First-principles data

* Ta2NbMn3Co3Ga3 in Imm2: HSE06 energy of mixing from TaMnCoGa and NbMnCoGa in the F-43m structure -0.099 meV/atom
* tetragonal Cu2TlGaSe4 in I-4: PET-OMAD-S (machine-learned potential) shear modulus (Hill average) 21.97 GPa, Young's modulus (Hill average) 58.79 GPa, highest zone-centre vibration of the computed cell 222.8 cm⁻¹, energy of mixing from CuGaSe2 and CuTlSe2 in the I-42d structure 6.869 meV/atom, Poisson's ratio (Hill average) 0.338, longitudinal speed of sound in a polycrystal 3.744 km/s
* rhombohedral TiBr3 in R-3: BEEF-vdW net magnetic moment 0.25 μB/atom
* BaAg2TiF8 in P2/m, at 2 GPa: r²SCAN lattice constant a 4.453 Å, lattice constant b 7.591 Å, lattice constant c 5.365 Å, density 5.128 g/cm³, mean distance to the nearest neighbour 2.092 Å, shortest distance from Ba to its first shell of neighbours 2.609 Å
* Ti3MoC3N in Amm2: r²SCAN formation energy -1.04 eV/atom
* α-MoO3 in Pnma, keeping the TeO3 lattice: PBEsol theoretical smallest direct gap 0.754 eV; vs experiment: MoO3 (orthorhombic alpha-MoO3, Pnma): smallest direct gap = 3.2 eV (nanostructure, diffuse reflectance spectroscopy)
* monoclinic Cs2KAg3C6 in C2/m: PBEsol (remark: doubtful: it relaxed to a cell whose proportions differ from the given one's by over 8%) longitudinal speed of sound in a polycrystal 3.534 km/s, transverse speed of sound in a polycrystal 1.895 km/s, elastic Debye temperature 208.5 K
* orthorhombic Ti2CoPtNi2Zn2 in C222: PBEsol bulk modulus 194 GPa
* B2NP in Pmc21: PBEsol volume 8.6 Å³/atom
* trigonal Hf2CN4 in P-3m1: GW (G0W0@r²SCAN) theoretical smallest direct gap 3.889 eV
* wurtzite SiGe in P63mc: PBEsol formation energy 0.03 eV/atom
* Na2CdSiS2Se2 in Fmm2: HSE06 volume 26.2 Å³/atom
* orthorhombic ordered AlP0.25As0.75 in Amm2, at 6 GPa: WC volume 20.8 Å³/atom
* trigonal RbCu3Se2 in P-3m1: HSE06 formation energy -0.61 eV/atom
* orthorhombic Ru2GeSb in Pmc2_1: r²SCAN density 9.914 g/cm³, mean distance to the nearest neighbour 2.485 Å, lattice constant a 3.206 Å, lattice constant b 6.800 Å, lattice constant c 6.093 Å, mean distance from the Ru site to its 10 nearest neighbours 2.825 Å
* tetragonal Ba2ScAuO4 in P4/mmm: LDA volume 16.8 Å³/atom
* tetragonal BaPtZnGe2 in I-4m2: PBEsol (remark: without LO-TO splitting) highest zone-center phonon frequency 196 cm-1
* MgCdS2 in R3m, -0.75% biaxial strain in the (0001) plane: LDA volume 22.8 Å³/atom
* triclinic NbV3Au2 in P-1: PBEsol density of states within about 0.4 eV of the Fermi level 0.981 states/eV per atom, shear modulus (Hill average) 58.67 GPa, Young's modulus (Hill average) 159.5 GPa, highest zone-centre vibration of the computed cell 285.0 cm⁻¹, Poisson's ratio (Hill average) 0.359, longitudinal speed of sound in a polycrystal 4.779 km/s
* trigonal Ba2SF2 in P-3m1: r²SCAN (remark: doubtful) hole mass (harmonic mean over directions) 2.619 m_e
* cubic Ca3AlO in Pm-3m: r²SCAN (remark: without LO-TO splitting) highest zone-center phonon frequency 295 cm-1
* rhombohedral ordered CdS0.8Se0.2 in R3m, at 4 GPa: HSE06 volume 24.6 Å³/atom
* orthorhombic Ba3Ti2O7 in Fmm2: PBEsol static dielectric constant 57.8
* fluorite-type PtGa2, [001] axis strained by +2%, remaining dimensions unchanged: PBEsol (remark: without LO-TO splitting) highest zone-center phonon frequency 166 cm-1